Computed values

crystal, space group, case, theory, result, experiment
MnCoPtNi, "Pmmm, orthorhombic", "(001) biaxial strain, ε = +1.5%", PET-OMat-S (machine-learned potential), elastic strain energy 3.846 meV per atom; average in-plane stress (tensile positive) 3.227 GPa, -
Cu2CdSiTe4, "I-42m, tetragonal", pressurized to 4 GPa, PET-OMat-S (machine-learned potential), volume 27 Å³ per atom, -
La2O2Te, I4/mmm, -, PBE, volume 23 Å³ per atom, volume = 22.13 Å³/atom (diffraction)
TiSn2S6, "P-3m1, trigonal", -, B3LYP, calculated E_g^dir 1.737 eV, -
Cu2Cd3P10, R3m, +1% uniaxial strain along [1-100], PBEsol, volume 19 Å³ per atom, -
NaZn2, "Fd-3m, cubic", pressurized to 2.5 GPa, WC, calculated band-gap energy 0.0 eV, -
MnVO3, R-3, at 1.5 GPa, PBEsol, magnetic moment 0.8 Bohr magnetons per atom, -
Mg3CdZn2Te6, "P3m1, trigonal", -, PBEsol, lowest zone-center optical phonon frequency (negative if imaginary) 15.95 1/cm, -